Computed values

PBE predicts that alpha-MnAs (space group P63/mmc) has a mean atomic volume of 16.0 Å³/atom. Experimentally, MnAs (Pnma) has a volume of 16.73 Å³/atom (diffraction).
PBE gives tetragonal ordered Ga0.5Al0.5P (space group P-4m2) (-1% equibiaxial strain in (001)) a unit-cell parameter a of 3.857 Å, a cell length c of 5.549 Å, a density ρ of 3.192 g/cm^3, an average distance from each atom to its closest neighbor of 2.374 Å, a shortest P–X distance (X in the first shell) of 2.372 Å and a maximum first-shell P–neighbour separation r_max of 2.379 Å.
LDA (VWN) predicts that rhombohedral ZnNiO2 (space group R-3m) has a net spin moment of 0.50 μB/atom.
PET-OMAD-S (machine-learned potential) gives hexagonal Mg2PtCd (space group P6_3/mmc) a K0 of 80 GPa.
PET-MAD-S 1.6 (machine-learned potential) gives monoclinic ordered Sc0.75In0.25N (space group C2/m) ((001) plane strained biaxially by -3%, remaining dimensions unchanged) an E(ε) − E(0) of 33.13 meV/atom and a ⟨σ∥⟩ (tension positive) of -16.49 GPa.
PBEsol gives tetragonal WSiC2 (space group P-4m2) a mean atomic volume of 11.7 Å³/atom.
PET-OMAD-S (machine-learned potential) predicts that bcc elemental barium has a mean atomic volume of 58.3 Å³/atom. Experiment gives Ba (Im-3m) a volume of 62.50 Å³/atom (5 K, diffraction).
PBE predicts that CaTiO3 (space group P4mm) has a density ρ of 3.543 g/cm^3, an average distance from each atom to its closest neighbor of 1.963 Å, a unit-cell parameter a of 3.771 Å and an average Ca-site bond length (4 nearest neighbors) of 2.367 Å. Measurements on CaTiO3 (perovskite, Pnma) find a density of 4 g/cm³ (specific gravity).
PBE+D3(BJ) gives wurtzite indium monoantimonide (applied [0001]–[11-20] shear of +2.25%) a lowest Γ-point phonon frequency excluding acoustic modes (imaginary reported as negative) of 21.39 cm⁻¹.
PBE+D3(BJ) predicts that monoclinic VPtTe4 (space group P2/m) (applied [100]–[010] shear of +6.75%) has an average DOS within approximately ±0.2 eV of the Fermi level of 0.594 states/eV per atom, a spin polarization around the Fermi energy of 46.68 %, a maximum site-projected spin moment of 1.607 μB, an E(ε) − E(0) of 10.58 meV/atom and a shear stress τ of 2.009 GPa.
PBEsol predicts that Ru3Ga (space group P63/mmc) has a net spin moment of 0.00 μB/atom.
r2SCAN0 gives hexagonal Sc2H3P3O9 (space group P6_3/m) a calculated energy band gap of 7.87 eV.
PBE gives tetragonal PbSc2ZrO6 (space group I-42m) (remark: doubtful) an average electron effective mass of 1.60 m0.
SevenNet-l3i5 (machine-learned potential) predicts that Hg2MgSeTe2 (space group I-4m2) has a mean atomic volume of 34.1 Å³/atom.
PBE gives CsCl-type potassium bromide (at the lattice parameters of TlBr) (remark: without LO-TO splitting) an ω_max(Γ) of 74 cm⁻¹. In the lab, KBr (Fm-3m) shows a highest zone-centre phonon of 115 cm⁻¹ (film, far-infrared transmission).
PBEsol+D3 predicts that SrMgSe2 (space group R-3m) (-1.5% biaxial strain in the (0001) plane) has a mean atomic volume of 24.0 Å³/atom.
rSCAN gives orthorhombic CdB2CGe (space group Pmn2_1) a calculated energy band gap of 0.00 eV.
LDA gives monoclinic SnMoS4 (space group P2/m) an average DOS within approximately ±0.2 eV of the Fermi level of 0.402 states/eV per atom.
PET-OMAD-S (machine-learned potential) gives orthorhombic ordered NbW0.5Mo0.5Si4 (space group Cmm2) (remark: without LO-TO splitting) an ω_max(Γ) of 385 cm⁻¹.
PBE gives NaCl-type lanthanum mononitride a K0 of 123 GPa. In the lab, it shows a bulk modulus of 135 GPa (rocksalt (B1), powder, 300 K, high-pressure XRD).
PBEsol predicts that orthorhombic IrCuF8 (space group Imm2) (uniaxial strain ε = -2.25% along [100]) has a maximum first-shell Ir–neighbour separation r_max of 1.921 Å and a mean ε_trans of 0.632 %.
PBE predicts that orthorhombic ZnAuAg2 (space group Pmm2) has a density ρ of 11.62 g/cm^3, an average distance from each atom to its closest neighbor of 2.848 Å, a unit-cell parameter a of 2.944 Å, a b-axis lattice constant of 4.637 Å, a cell length c of 5.003 Å and an average Zn-site bond length (12 nearest neighbors) of 2.887 Å.
PBEsol predicts that hexagonal carbon dioxide (space group P6_222) has a mean atomic volume of 8.1 Å³/atom. In the lab, CO2 (Pa-3) shows a volume of 14.82 Å³/atom (150 K, diffraction).
PBE predicts that VNbO4 (space group Pbcn) has a net spin moment of 0.33 μB/atom.